Computed values

Calculations on Ti8CN3 (space group Cmmm) with PET-OMat-S (machine-learned potential) yield a volume of 12.6 Å³ per atom.

Calculations on a sheet of monoclinic Sb6SSe4Te4 (space group Cm, No. 8) (2-layer slab) with r2SCAN+D3(BJ) yield a mean distance to the nearest neighbour of 2.877 Å, a height between the outermost atoms of 17.05 Å and a mean spacing of the layers of 9.976 Å.

With GGA-PBEsol, we obtain for zinc-blende cadmium selenide (space group F-43m, No. 216) a shear modulus (Hill average) of 15.32 GPa, a Young's modulus (Hill average) of 41.84 GPa, an elastic constant C11 of 63.52 GPa, an elastic constant C12 of 46.17 GPa, an elastic constant C44 of 22.41 GPa and a Poisson's ratio (Hill average) of 0.366. In the lab, CdSe (F-43m) shows a Young's modulus of 53 GPa (film, on GaSb (211)B substrate, nanoindentation). In the lab, CdSe (P63mc) shows a shear modulus of 15.3 GPa and a Poisson's ratio of 0.37.

Calculations on the (101) facet of tetragonal cupric oxide (space group P42/mmc, No. 131) (7.7 Å thick film) with GGA-PBE yield a work function of 5.39 eV. As measured, CuO (C2/c) has a work function of 5.34 eV (photoemission).

With GGA-PBE, we obtain for tetragonal ordered Mg0.2Zn0.8O (space group I-4, No. 82) (remark: doubtful: it includes the strain energy of another functional's geometry) an energy of formation of -1.68 eV per atom.

Calculations on a sheet of monoclinic BiVP2Br2 (space group Pm, No. 6) (2-layer slab) with r²SCAN (remark: doubtful) yield a density of states within about 0.2 eV of the Fermi level of 0.304 states/eV per atom and a spin polarisation near the Fermi level of 50.39 %.

Calculations on the (11-20) facet of trigonal In2GaAlP4 (space group P3m1, No. 156) (6.1 Å thick film) with GGA-PBE yield a mean distance to the nearest neighbour of 2.425 Å, a distance between the film's outermost nuclei of 4.696 Å and a shortest distance between two atoms of 2.317 Å.

Calculations on monoclinic BaSnS2 (space group P21/c, No. 14) with GGA-PBE yield a volume of 30.3 Å³ per atom. When it is measured, the volume is 28.57 Å³/atom (diffraction).

Calculations on the (010) facet of rhombohedral SnGeSeTe (space group R3m, No. 160) (8.4 Å thick film) with GGA-PBEsol yield an ionization potential of 4.67 eV.

Calculations on Ba2YScSe5 (space group Cmc21) with r²SCAN yield a computed band gap of 1.91 eV.

Calculations on Se-site P in a sheet of hafnium diselenide (P doping level: 12.5%) with MS2 yield a work function of 5.48 eV.

Calculations on Co substituting for Ni (site 2 of 3) in Ni3PtSi4 (space group Pm) (1 in 12) with r2SCAN+rVV10 yield a density of states within about 0.4 eV of the Fermi level of 0.265 states/eV per atom.

With HSE, we obtain for a sheet of monoclinic ordered Bi2Se0.5Te2.5 (space group P2/m, No. 10) (1L) a computed smallest direct gap of 1.770 eV.

Calculations on a neutral In monovacancy (site 6 of 6) in triclinic In6AlP2As5 (space group P1, No. 1) (cell size N_atoms = 28) with r2SCAN+rVV10 (remark: doubtful: the moment doesn't fit the electron count, so bands are partly filled on this k-mesh) yield a net spin moment of the cell of 0.657 μB and a largest spin moment on one atom of 0.217 μB.

Calculations on the (001) facet of monoclinic lithium carbonate (5.6 Å thick film) with GGA-PBE yield an electron affinity of 1.02 eV.

Calculations on orthorhombic Pt2AgZn (space group Pmmm, No. 47) (+1% biaxial strain in the (100) plane, {100} in the parent tetragonal cell) with r2SCAN+SOC yield a density of states within about 0.4 eV of the Fermi level of 0.363 states/eV per atom.

Calculations on Sb substituting for Pb (site 3 of 3) in Pb3ZrTi2O9 (space group P4mm) (1 in 6) with GGA-PBE (remark: doubtful) yield a substitution energy of 1.61 eV.

Calculations on the (110) facet of orthorhombic LaSO (space group Cmce, No. 64) (13.4 Å thick film) with HSE06+D3(BJ) yield a computed smallest direct gap of 2.769 eV.

With GGA-PBE, we obtain for monoclinic magnesium metavanadate (space group C2/m, No. 12) an energy of formation of -2.43 eV per atom. When it is measured, the formation enthalpy is -2200.5 kJ/mol (298 K).

With DFT-LDA, we obtain for a sheet of rhombohedral GeSb2Se2Te2 (space group R3m, No. 160) (1L) an energy of formation of -0.12 eV per atom.

Calculations on S-site Br (site 1 of 3) in triclinic SnGeS3Se (space group P1, No. 1) (sublattice concentration 1/18) with PET-OMat-S (machine-learned potential) yield a substitution energy of 0.02 eV.

Calculations on the (001) facet of rutile tungsten dioxide (4.1 Å thick film) with GGA-PBE yield a surface energy of 1.72 J/m².

With MACE-MPA-0 (machine-learned potential), we obtain for B2 cesium chloride a volume of 37.0 Å³ per atom. Measurements on it find a volume of 34.84 Å³/atom (diffraction).

Calculations on a sheet of HfPt3S3Te2Se3 with HSE (remark: doubtful) yield an ionization potential of 5.33 eV.

Calculations on rhombohedral In2GaAl2As5 (space group R3m, No. 160) with r²SCAN yield a hole mass (harmonic mean over directions) of 0.168 m_e.

Calculations on rhombohedral MgZn5O6 (space group R3, No. 146) with PW91 yield a computed widest gap near the Fermi level of 1.223 eV and a computed gap between filled and empty levels of 1.223 eV.

With GGA-PBEsol, we obtain for monoclinic In2GaAs2Sb (space group Cm, No. 8) a lowest optical phonon at the zone centre (negative if imaginary) of 42.45 cm⁻¹.

With GGA-PBE, we obtain for the (110) facet of tetragonal Fe3Co2Ni (space group P4/mmm, No. 123) (8.1 Å thick film) a mean distance to the nearest neighbour of 2.410 Å, a distance between the film's outermost nuclei of 6.323 Å and a shortest distance between two atoms of 2.365 Å.

With HSE06@PBE, we obtain for trigonal ordered Mg0.5Cd0.5Te (space group P3m1, No. 156) a computed band gap of 2.04 eV.

Calculations on the (100) facet of orthorhombic PbCdS2 (space group Pmn21, No. 31) (3.9 Å thick film) with HSE yield a computed band gap of 2.15 eV.

Calculations on the (100) facet of ε-Ag3Sn (space group Pmmn, No. 59) (7.3 Å thick film) with PET-MAD-S 1.6 (machine-learned potential) yield a surface energy of 0.72 J/m².

With GGA-PBE, we obtain for the (11-20) facet of hcp iron (4.9 Å thick film) (remark: doubtful) a work function of 3.83 eV. Experimentally, Fe (β, bcc, Im-3m) has a work function of 4.48 eV (below about 910 C transition, thermionic).